Calculated properties

- Cr2 S3 Se1 [P3m1, #156], -0.5% biaxial strain parallel to (0001): rev-vdW-DF2 calculated band gap E$_{g}$ 0.31 eV
- In3S4 [Fd-3m]: HSE06 calculated band gap E$_{g}$ 0.00 eV
- Ag1 Cu2 Li1 Se4 Zr1 [P$\bar{4}$2m, #111], applied [001]–[100] shear of +1.5%: HSE06 calculated band gap E$_{g}$ 2.45 eV
- PdTeBr [C2/m]: vdW-DF-cx calculated band gap E$_{g}$ 0.27 eV
- Ca2CrSbO6 [C2/m], spins up-up-down: HSE06 calculated band gap E$_{g}$ 3.64 eV
- C9 Si2 Sn1 [P$\bar{4}$m2, #115], +1.2% axial strain in the [110] direction: HSE06 (remark: doubtful) calculated band gap E$_{g}$ 0.46 eV
- Al3 Si2 Y2 [C2/m, #12], -3.6% biaxial strain parallel to (100), zero out-of-plane strain: HSE06 calculated band gap E$_{g}$ 0.00 eV
- CoRuNi16 [C2/m]: HSE12s calculated band gap E$_{g}$ 0.00 eV
- Ba2 O6 W1 Zn1 [Fm$\bar{3}$m, #225]: HSE06 calculated band gap E$_{g}$ 4.46 eV
- Al1 Ga1 Mo4 W2 [P1, #1]: PBEsol calculated band gap E$_{g}$ 0.00 eV
- Al2 Hf1 N5 Ti2 [R$\bar{3}$m, #166]: AM05+SOC calculated band gap E$_{g}$ 0.00 eV
- Cr1 Sn1 [P2$_{1}$3, #198], lattice parameters set to CrGe values: PBEsol calculated band gap E$_{g}$ 0.00 eV
- L12 VRh$_{3}$, +2.4% biaxial strain parallel to (111): PBEsol+DMFT calculated band gap E$_{g}$ 0.00 eV
- O2 Zn1 [I4$_{1}$/amd, #141]: PBEsol calculated band gap E$_{g}$ 0.00 eV; vs expt.: O2 Zn1 (Pa-3): band gap 4.6 eV (nanostructure, optical absorption)
- Ge3 S1 Se2 [Amm2, #38]: r2SCAN-L calculated band gap E$_{g}$ 0.00 eV
- Mg2 O6 Sn1 Zr1 [R3, #146]: r2SCAN calculated band gap E$_{g}$ 4.77 eV
- Cu2 Se3 Si1 [Cc, #9], -1.6% biaxial strain parallel to (010): HSE06 calculated band gap E$_{g}$ 1.54 eV
- HfZrPtS6 [Cm]: LDA calculated band gap E$_{g}$ 1.01 eV
- D8m W$_{5}$Si$_{3}$, external pressure of 12 GPa: optB88-vdW calculated band gap E$_{g}$ 0.00 eV; vs expt.: W5Si3 (I4/mcm) at ambient pressure: band gap 0 eV (a metal, no gap)
- Ca2 Lu1 Ni7 P3 [I$\bar{4}$m2, #119]: r2SCAN calculated band gap E$_{g}$ 0.00 eV
- TaPdHg2 [P4/mmm]: MS-PBEl calculated band gap E$_{g}$ 0.00 eV
- Bi3 In1 S6 [R3m, #160]: LDA calculated band gap E$_{g}$ 0.48 eV
- Hg3SnSe2Br6 [C2/m]: PBEsol calculated band gap E$_{g}$ 1.00 eV
- Cu1 F1 Sr1 Te1 [P4/nmm, #129]: PBEsol calculated band gap E$_{g}$ 1.40 eV